Computed values

Compound	Space group	System	experiment	Theory	Remark	Result
PtCd5	P-62m	-	-	v2-sregTM	-	calculated bandgap 0.00 eV
ScHf3Zr2	P-62m	-	-	sX-LDA	-	calculated bandgap 0.00 eV
ordered In0.25Al0.75P0.25Sb0.75	R3m	-	-	HSE06 hybrid DFT	-	ΔE_f -0.31 eV per atom
LaNiCu2	R3m	-	-	HSEsol	-	lowest Γ-point phonon frequency excluding acoustic modes (imaginary reported as negative) 61.37 cm^-1
CsLiTeBr4Cl2	C2	-	-	PET-OMAD-S (machine-learned potential)	-	v_t (polycrystal) 1.082 km/s; Debye temperature from elastic constants 109.9 K
Lu3Al	Pm-3m	-	-	PET-OMAD-S (machine-learned potential)	-	lowest Γ-point phonon frequency excluding acoustic modes (imaginary reported as negative) 84.64 cm^-1
SrCu2O2	I41/amd	+1.6% uniaxial strain along [110]	-	r2SCAN meta-GGA	without LO-TO splitting	highest-frequency Γ mode without LO–TO splitting 608 cm^-1
Mg2AuAlTe4	I-42m	-	-	r2SCAN meta-GGA	-	directionally averaged hole effective mass (harmonic mean) 0.442 m_e
LiYS2	P-3m1	-	-	sX-LDA	-	volume per atom 19.6 Å3/atom
cubic boron phosphide	-	-	band gap 2.0 eV (300 K)	r2SCAN+D3(BJ)-ATM	-	calculated bandgap 1.40 eV
GaAl2P2Sb	I-4m2	-	-	rSCAN	doubtful	directionally averaged hole effective mass (harmonic mean) 0.249 m_e
HfNb3V2N6	P3m1	-	-	r2SCAN meta-GGA	-	electrical resistivity at 300 K 37.9 uOhm cm
Li2CuNi5	I4/mmm	-	-	PBEsol+SOC	doubtful: it includes the strain energy of another functional's geometry	LiCu3–LiNi3 mixing energy (Pm-3m endmembers as reference) 11.30 meV atom⁻¹
ordered La2Se1.5S1.5	Pmc21	-	-	r2SCAN meta-GGA	-	ΔE_f -2.44 eV per atom
Y2BiO2	I4/mmm	+1.2% biaxial strain in the (100) plane	-	SevenNet-l3i5 (machine-learned potential)	-	volume per atom 21.0 Å3/atom
ordered Rb0.25K0.5Na0.25I	P2/m	-	-	DFT (PBEsol)	-	directionally averaged hole effective mass (harmonic mean) 0.946 m_e; isotropic shear modulus μ (Hill approximation) 6.27 GPa; Young's modulus E in the Hill approximation 16.18 GPa; isotropic Poisson ratio (VRH) 0.289; aggregate compressional wave velocity V_P 2.481 km/s